{"formula": "Zn4MnTe4Se", "sg": "I-4", "xc": "r2SCAN+rVV10", "bulk modulus [GPa]": 53}
{"formula": "Ti4NaTe8", "sg": "R-3m", "xc": "r2SCAN+rVV10", "bulk modulus [GPa]": 22}
{"formula": "Nb2Se2S", "sg": "P21/m", "xc": "r2SCAN", "bulk modulus [GPa]": 67}
{"formula": "GaY3O", "sg": "Cmcm", "xc": "r2SCAN", "bulk modulus [GPa]": 86}
{"formula": "Nd2ThSi4", "sg": "Immm", "xc": "r2SCAN", "bulk modulus [GPa]": 96}
{"formula": "ScCu3O6", "sg": "Cmmm", "xc": "r2SCAN+U", "bulk modulus [GPa]": 191}
{"formula": "AlZn2AgO4", "sg": "I-42m", "xc": "r2SCAN", "bulk modulus [GPa]": 140}
{"formula": "BiSbTeSe2", "sg": "R3m", "xc": "r2SCAN+rVV10", "bulk modulus [GPa]": 34, "experiment": "BiSbTeSe2 (alloy, R-3m): bulk modulus 46.5 GPa (high-pressure X-ray diffraction)"}
{"formula": "B2 iron rhodium", "sg": "Pm-3m", "xc": "r2SCAN", "bulk modulus [GPa]": 216}
{"formula": "Ca4As2S", "sg": "I-42d", "xc": "r2SCAN+rVV10", "bulk modulus [GPa]": 50}
{"formula": "K2Zn(SO4)2·6H2O", "sg": "P2_1/c", "xc": "r2SCAN+U+rVV10", "bulk modulus [GPa]": 31}
{"formula": "Nb4FeP", "sg": "P4/mcc", "xc": "PBEsol", "bulk modulus [GPa]": 210}
{"formula": "Ni5Ge", "sg": "Cmme", "xc": "r2SCAN", "bulk modulus [GPa]": 211}
{"formula": "Fe13Si2", "sg": "P-1", "xc": "r2SCAN", "bulk modulus [GPa]": 171}
{"formula": "CrLiGe2O6", "sg": "C2/c", "xc": "r2SCAN+U", "bulk modulus [GPa]": 117}
{"formula": "NiSe (nickel(II) selenide)", "sg": "R3m", "xc": "r2SCAN+rVV10", "bulk modulus [GPa]": 75}
{"formula": "Sr2Se3", "sg": "P-1", "xc": "r2SCAN+rVV10", "bulk modulus [GPa]": 44}
{"formula": "GaGd3O6", "sg": "Cmc2_1", "xc": "r2SCAN", "bulk modulus [GPa]": 145}
{"formula": "PbCu2Th2", "sg": "Cmmm", "xc": "r2SCAN", "bulk modulus [GPa]": 84}
{"formula": "ThCr2Si2-type Ir2YSi2", "xc": "r2SCAN", "bulk modulus [GPa]": 188}
{"formula": "Zr3P", "sg": "Cmcm", "xc": "r2SCAN", "bulk modulus [GPa]": 124}
{"formula": "HfLi2TeO6", "sg": "R3", "xc": "r2SCAN", "bulk modulus [GPa]": 139}
{"formula": "Sc4Te5Se", "sg": "C2/m", "xc": "r2SCAN", "bulk modulus [GPa]": 39}
{"formula": "TaCoTe2", "sg": "P2_1/c", "xc": "r2SCAN+rVV10", "bulk modulus [GPa]": 41}
{"formula": "Ga3RuEr", "sg": "Pm-3m", "xc": "r2SCAN", "bulk modulus [GPa]": 125}
{"formula": "Cr2BaO4", "sg": "Pmmn", "xc": "r2SCAN+U", "bulk modulus [GPa]": 129}
{"formula": "distorted infinite-layer FeCaO2", "xc": "r2SCAN+U", "bulk modulus [GPa]": 113}
{"formula": "HfSnF6", "sg": "Fm-3m", "xc": "r2SCAN", "bulk modulus [GPa]": 55}
{"formula": "V7Ti", "sg": "R-3m", "xc": "PBEsol", "bulk modulus [GPa]": 183}
{"formula": "Si3Te2S", "sg": "P-3m1", "xc": "r2SCAN+rVV10", "bulk modulus [GPa]": 60}
{"formula": "Ta2MnMg2O8", "sg": "C2/c", "xc": "r2SCAN+U", "bulk modulus [GPa]": 146}
{"formula": "SrZn2O3", "sg": "Cmc21", "xc": "r2SCAN", "bulk modulus [GPa]": 113}